Simulation summary

We ran LDA on monoclinic ordered In0.5Ga0.5P0.5As0.5 (Pm, #6) and found that its average volume per atom is 23 Å³ per atom.
We ran PET-OMat-S (machine-learned potential) on V3Se4 (C2/m) and found that its average volume per atom is 18 Å³ per atom. In the lab, it shows a volume of 18.24 Å³/atom (diffraction).
When orthorhombic CoCuRuTa (Pmmm, #47) (pressure: 7.5 GPa) is calculated with MACE-MPA-0 (machine-learned potential), the average volume per atom is 13 Å³ per atom.
When orthorhombic PdSbI (Pca21, #29) ((001)-plane biaxial strain: -4.5%) is calculated with PBE+D3(BJ), the average volume per atom is 25 Å³ per atom.
We ran PET-OMAD-S (machine-learned potential) on InGa2NAs2 (P3m1) and found that its average volume per atom is 20 Å³ per atom.
We ran MACE-MPA-0 (machine-learned potential) on tetragonal NdOI (P4/nmm, #129) and found that its average volume per atom is 27 Å³ per atom.
When monoclinic CuCoTe4 (P21/c, #14) ((001)-plane biaxial strain: -1.5%) is calculated with LDA, the average volume per atom is 21 Å³ per atom.
When trigonal ordered Ge0.625Si0.375 (P3m1, #156) (uniaxial strain ε = -0.8% along [11-20]) is calculated with CHGNet 0.3.0 (machine-learned potential), the average volume per atom is 22 Å³ per atom.
We ran r2SCAN on Cu2ScAlO4 (P-3m1) and found that its average volume per atom is 11 Å³ per atom.
We ran SevenNet-0 (machine-learned potential) on cubic Pb (metallic lead) (Fm-3m, #225) and found that its average volume per atom is 32 Å³ per atom. Measurements on Pb (Fm-3m) find a volume of 30.33 Å³/atom (diffraction).
We ran SevenNet-0 (machine-learned potential) on Co3Cu3Sn2 (Pmm2) (-2.4% uniaxial strain along [100]) and found that its average volume per atom is 13 Å³ per atom.
We ran PBE+U on orthorhombic Cr2NbO6 (Aea2, #41) and found that its average volume per atom is 13 Å³ per atom.
When NaLaPb2O6 (P4/mmm) is calculated with PBEsol, the average volume per atom is 15 Å³ per atom.
We ran MACE-MPA-0 (machine-learned potential) on rhombohedral PbCdSeTe (R3m, #160) and found that its average volume per atom is 29 Å³ per atom.
When trigonal In3PAs2 (P3m1, #156) (uniaxial strain ε = +1% along [0001]) is calculated with GFN1-xTB (tight binding), the average volume per atom is 28 Å³ per atom.
We ran PET-OMat-S (machine-learned potential) on Co2NCl (P3m1) and found that its average volume per atom is 13 Å³ per atom.
When hexagonal AlTaTiC (P-6m2, #187) is calculated with PET-OMAD-S (machine-learned potential), the average volume per atom is 14 Å³ per atom.
When trigonal ordered MoS0.25Se0.25Te1.5 (P3m1, #156) is calculated with LDA, the average volume per atom is 22 Å³ per atom.
We ran r2SCAN on ZrGeSi2O8 (C2/m) and found that its average volume per atom is 9 Å³ per atom.
When tetragonal Ba-122 (uniaxial strain ε = -1.6% along [001]) is calculated with PET-OMat-S (machine-learned potential), the average volume per atom is 20 Å³ per atom. When unstrained BaFe2As2 (I4/mmm) is measured, the volume is 20.43 Å³/atom (293 K, diffraction).
We ran PBEsol on monoclinic ordered Hf0.5Zr0.5GeO4 (P2, #3) ((100)-plane biaxial strain: +1%) and found that its average volume per atom is 12 Å³ per atom.
We ran SevenNet-0 (machine-learned potential) on monoclinic ordered Mg0.25Cd0.75O (Cm, #8) and found that its average volume per atom is 16 Å³ per atom.
When C49 zirconium disilicide ((001)-plane biaxial strain: -1%) is calculated with vdW-DF2, the average volume per atom is 18 Å³ per atom. In the lab, unstrained ZrSi2 (Cmcm) shows a volume of 16.79 Å³/atom (diffraction).
We ran PBE+D3(BJ) on SnTiSe4 (P-3m1) and found that its average volume per atom is 23 Å³ per atom.
When YNbCoPd (Amm2) (at 6 GPa) is calculated with PET-MAD-S 1.6 (machine-learned potential), the average volume per atom is 17 Å³ per atom.
When orthorhombic Zr2Ag (Fmmm, #69) is calculated with PBE, the average volume per atom is 21 Å³ per atom. In the lab, Zr2Ag (I4/mmm) shows a volume of 21.08 Å³/atom (diffraction).
We ran PBEsol on BiNiO3 (R3c) (+0.8% biaxial strain in the (0001) plane) and found that its average volume per atom is 11 Å³ per atom.
We ran GFN1-xTB (tight binding) on monoclinic Si7Ge4Sn3 (Cm, #8) ((010)-plane biaxial strain: +2.4%) and found that its average volume per atom is 25 Å³ per atom.
When trigonal CuAgCo (P3m1, #156) ((0001)-plane biaxial strain: -3%) is calculated with MACE-MPA-0 (machine-learned potential), the average volume per atom is 13 Å³ per atom.
We ran PBEsol on tetragonal ordered In0.5Ga0.25Al0.25As (I-4, #82) and found that its average volume per atom is 25 Å³ per atom.
We ran PBEsol on hexagonal ordered Mo0.5W0.5Co3 (P-6m2, #187) and found that its average volume per atom is 11 Å³ per atom.
When tetragonal AlScLu2O6 (I4/m, #87) is calculated with MACE-MPA-0 (machine-learned potential), the average volume per atom is 11 Å³ per atom.